Calculated properties

PtCoNiAl in P4mm, no. 99 (on the lattice of TiCoNiAl) was studied in GGA-PBE, where its Drude plasma energy ħω_p along the c axis equals 3.016 eV, its direction-averaged ρλ equals 11.30 10⁻¹⁶ Ω m², its ab-plane ρ × λ equals 9.531 10⁻¹⁶ Ω m² and its (ρλ)_c equals 18.01 10⁻¹⁶ Ω m². Within GGA-PBE, ScCuTe2 in P3m1, no. 156 (-1% uniaxial strain along [11-20]) is found to have a minimum optical phonon frequency ω_min at the Γ point (imaginary modes negative) of 66.03 cm^-1. wurtzite CuCl in P6_3mc, no. 186 (+1.6% uniaxial strain along [1-100]) was studied in LDA (remark: doubtful: it includes the strain energy of another functional's geometry), where its ΔE vs. the undeformed cell equals 3.469 meV atom⁻¹. Ni3Si in Pm-3m was studied in GGA-PBEsol, where its heat of formation equals -0.5 eV atom⁻¹. Measurements on it find a formation enthalpy of -149 kJ/mol (298 K). Within GGA-PBEsol, Cu2InScO4 in P-3m1, no. 164 is found to have a theoretical band-gap energy of 0.7 eV. Ru3Ir5 in Amm2, no. 38 was studied in GGA-PBEsol, where its theoretical band-gap energy equals 0.0 eV. Within CHGNet 0.3.0 (machine-learned potential), rhombohedral Al4C3 (+3% biaxial strain in the (0001) plane) is found to have a ΔE vs. the undeformed cell of 19.80 meV atom⁻¹ and a mean in-plane stress (negative in compression) of 8.947 GPa. Within SevenNet-0 (machine-learned potential), Cd3BN3 in P4/mmm, no. 123 is found to have a heat of formation of 0.1 eV atom⁻¹. GaB3N2As2 in Pmm2, no. 25 was studied in r²SCAN (remark: doubtful: it includes the strain energy of another functional's geometry), where its heat of formation equals 0.1 eV atom⁻¹. Cd6S5Te in P3m1, no. 156 (-0.75% biaxial strain in the (0001) plane) was studied in GGA-PBEsol, where its a-axis length equals 4.162 Å, its lattice parameter c equals 20.79 Å, its crystal density equals 5.122 g/cm³, its average nearest-neighbour interatomic distance equals 2.541 Å, its smallest first-neighbour distance of cadmium equals 2.495 Å and its longest Cd bond length in the first coordination shell equals 2.808 Å. Bi4S3Te3 in R3m (+3% biaxial strain in the (001) plane) was studied in PBE+D3(BJ), where its lattice strain Δd/d0 of the (001) planes equals -3.531 %. Zr2HfCN2 in I4/mmm, no. 139 was studied in PET-MAD-S 1.6 (machine-learned potential), where its modulus of rigidity (Hill average) equals 151.0 GPa, its VRH Young's modulus equals 365.6 GPa, its second-order elastic constant C11 equals 402.0 GPa, its second-order elastic constant C12 equals 167.3 GPa, its second-order elastic constant C13 equals 69.10 GPa and its second-order elastic constant C33 equals 478.2 GPa. TlFeGeO4 in P2_13, no. 198 was studied in PBE+U, where its maximum site-projected spin moment equals 4.240 Bohr magnetons. Within LAK, VO2 in P4_2/mnm, no. 136 (on the lattice of SnO2) is found to have a theoretical band-gap energy of 0.2 eV. Experiment gives unstrained VO2 (phase not stated) a band gap of 0.61 eV (semiconducting phase, from analysis of transport data, electrical measurements). Within PET-OMat-S (machine-learned potential), AlVN2H in P-6m2, no. 187 (+1% biaxial strain in the (0001) plane) is found to have a ΔE vs. the undeformed cell of 2.248 meV atom⁻¹ and a mean in-plane stress (negative in compression) of 4.005 GPa. Within GGA-PBE, Ge2HfSiN4O2 in P1, no. 1 (+1% uniaxial strain along [010]) is found to have an average volume per atom of 15 A^3/atom. Within GGA-PBE, Y6AlGaN8 in C2/m, no. 12 is found to have an average volume per atom of 13 A^3/atom. TaAl in Cmmm, no. 65 was studied in r²SCAN, where its average volume per atom equals 17 A^3/atom. AlB5As6 in Amm2, no. 38 was studied in LDA (remark: doubtful), where its mean density of states in a window of roughly ±0.4 eV centred on EF equals 0.074 states/eV per atom. La2YLuO6 in P3m1, no. 156 (+0.5% uniaxial strain along [11-20]) was studied in rSCAN, where its theoretical smallest direct gap equals 4.016 eV. Hf2SSe2Te in P3m1, no. 156 was studied in r2SCAN+D3(BJ), where its average volume per atom equals 26 A^3/atom. Within GGA-PBE, KFeSe2 in C2/c (remark: doubtful: it includes the strain energy of another functional's geometry) is found to have a heat of formation of -0.7 eV atom⁻¹. Within LDA, Fe2CoNi in Cmcm, no. 63 (on the lattice of Fe2CoPd) is found to have a theoretical band-gap energy of 0.0 eV. Within r²SCAN, ZrVN2 in R-3m, no. 166 is found to have a heat of formation of -1.5 eV atom⁻¹. Within LDA, RuIrGa2 in P4/mmm (on the lattice of RuNiGa2) is found to have an average nearest-neighbour interatomic distance of 2.513 Å and an average nearest-neighbor distance at the 14-coordinate Ir site of 2.707 Å. Within GFN1-xTB (tight binding), Ga3P2As in Imm2 (+2.4% uniaxial strain along [001], other dimensions held) is found to have a ΔE vs. the undeformed cell of 3.975 meV atom⁻¹ and an axial stress under uniaxial loading (tensile positive) of 2.287 GPa. Within GGA-PBEsol, Cd3HgSe4 in P-43m is found to have an average volume per atom of 28 A^3/atom. CuSi4 in Ccce, no. 68 was studied in GGA-PBE, where its theoretical band-gap energy equals 0.0 eV. Within GFN1-xTB (tight binding), AlGaP2 in P-4m2, no. 115 is found to have an average volume per atom of 22 A^3/atom. Within r2SCAN+D3(BJ)-ATM, CaO (+2% biaxial strain in the (001) plane) is found to have an average volume per atom of 14 A^3/atom. In experiments on unstrained CaO (Fm-3m), the volume is 13.91 Å³/atom (diffraction). MgHfHg6 in P-6m2 was studied in PET-OMat-S (machine-learned potential), where its second-order elastic constant C44 equals 13.38 GPa and its Hill-averaged Poisson ratio equals 0.449. Within GGA-PBEsol, cubic perovskite BaTiO3 (+1% uniaxial strain along [110]) is found to have a minimum optical phonon frequency ω_min at the Γ point (imaginary modes negative) of -218.3 cm^-1.